crystal  symmetry  case  method  remark  result  expt.
tetragonal NbMnPd6  P4/mmm  -  GGA-PBEsol  -  lowest optical phonon at the zone centre (negative if imaginary) 89.61 cm⁻¹  -
monoclinic RbCrSe2  C2/c  -  PBEsol+SOC  -  largest spin moment on one atom 1.537 μB; largest orbital moment on one atom, in size 0.001 μB  -
10H-zinc sulphide  P63mc  -  Stillinger-Weber (force field)  -  volume 20 Å³/atom  volume 19.76 Å³/atom (10-layer polytype, diffraction)
VCo3Pd2  C2/m  on the lattice of VCo3Ni2  r²SCAN  doubtful  net magnetic moment 0.5 μB/atom  -
tetragonal MgCd3Te4  P-4m2  -  LDA  -  calculated smallest direct gap 1.026 eV  -
Cs2Au2HfSe4  C222  on the lattice of Cs2Ag2HfSe4  SCAN  -  mean electron effective mass 0.26 m_e  -
CdNbPt2  P4/mmm  -  PET-OMAD-S (machine-learned potential)  -  formation energy -0.5 eV/atom  -
tetragonal V6Rh7Al16  I4/mmm  -  GGA-PBE  -  lattice constant a 8.467 Å; lattice constant c 12.11 Å  -
tetragonal WPd6Ga  P4/mmm  (100) plane strained biaxially by +2%, remaining dimensions unchanged  GGA-PBEsol  -  calculated band gap 0.0 eV  -
tetragonal SrCaIn2Al2Te8  P422  -  HSE06  -  volume 34 Å³/atom  -
orthorhombic CoPtZnO4  Imma  -  PBEsol+DMFT  -  calculated band gap 1.3 eV  -
hexagonal Co2Au2GaSb  P-6m2  -  GGA-PBEsol  -  volume 15 Å³/atom  -
antiperovskite Ca3SnO  Pm-3m  -0.75% biaxial strain in the (110) plane  r²SCAN  -  density 3.811 g/cm³; mean distance to the nearest neighbour 2.599 Å; shortest distance from O to its first shell of neighbours 2.395 Å; longest distance from O to its first shell of neighbours 2.408 Å; strain normal to the (110) plane 0.290 %  -
orthorhombic C3H5N3O8  Cmc21  under an applied pressure of 2 GPa  r2SCAN+D4  doubtful  mean electron effective mass 6.38 m_e  -
WSnO4  Pnna  +3% shear strain between [001] and [100]  GGA-PBEsol  -  calculated smallest direct gap 1.085 eV  unstrained WSnO4 (β (cubic), P213): band gap 2.7 eV (direct, approximate)
trigonal Zn2InSb2  P-3m1  -  HSE06  doubtful: it includes the strain energy of another functional's geometry  formation energy -0.1 eV/atom  -
tetragonal Sc5GaTe4  I4/m  -  r²SCAN  -  lattice constant a 9.256 Å; lattice constant c 5.810 Å; density 5.369 g/cm³; mean distance to the nearest neighbour 2.794 Å; shortest distance from Ga to its first shell of neighbours 2.671 Å; longest distance from Ga to its first shell of neighbours 2.905 Å  -
orthorhombic Pt5ZnAl2  Cmmm  lattice parameters set to Ni5ZnAl2 values  HSE06  -  density of states within about 0.2 eV of the Fermi level 0.089 states/eV per atom  -
tetragonal Ba2Ag4CuGe3  P-4m2  -  mBEEF  -  reflectance at 589 nm 54.16 %; refractive index at 589 nm 2.243; extinction coefficient at 589 nm 3.009; refractive index at 193 nm 1.164; extinction coefficient at 193 nm 1.739  -
monoclinic Hf2Sn3Se10  C2/m  -  rev-vdW-DF2  -  volume 26 Å³/atom  -
Ga4AlInN6  Cmmm  -0.8% uniaxial strain along [001]  GGA-PBEsol  -  energy relative to the unstrained cell 0.487 meV/atom; uniaxial stress, positive in tension -2.017 GPa  -
GeSi5  P3m1  -  GGA-PBEsol  -  formation energy 0.0 eV/atom  -
C8H6ClN  P-1  -  rVV10  -  formation energy -0.1 eV/atom  -
monoclinic SnH2F2  C2/c  under an applied pressure of 4 GPa  r2SCAN+D3(BJ)  -  longest distance from F to its first shell of neighbours 2.298 Å; change in volume -18.67 %  -
orthorhombic FeSi2 (iron disilicide)  Cmce  ε_biax = +3% in the (100) plane  r²SCAN  -  hole mass (harmonic mean over directions) 0.268 m_e; energy relative to the unstrained cell 31.04 meV/atom; mean in-plane stress, positive in tension 12.81 GPa  unstrained FeSi2 (Cmce): hole mass 0.9 m_e (multi-band fit to Udono's measured conductivity)
tetragonal Zr4VC4  I4/m  -  GGA-PBEsol  -  formation energy -0.7 eV/atom  -
monoclinic Mn3Fe9NiPd2  Cm  lattice parameters set to Mn3Fe9Co2Ni values  GGA-PBEsol  doubtful  mean distance to the nearest neighbour 2.344 Å; mean distance from the Pd site to its 12 nearest neighbours 2.490 Å  -
monoclinic RbNaZnTe2  C2/c  -  GGA-PBEsol  -  calculated band gap 1.8 eV  -
monoclinic GaSeBr7  Pc  -  evGW0@r2SCAN  -  calculated band gap 4.3 eV  -
orthorhombic Ni6Al5Pb  Cmmm  -  MACE-MPA-0 (machine-learned potential)  -  formation energy -0.4 eV/atom  -
hexagonal Mg7P3  P63mc  -  GGA-PBEsol  -  volume 19 Å³/atom  -
Nb2W5  R-3m  -  TPSS  -  density of states within about 0.2 eV of the Fermi level 0.409 states/eV per atom  -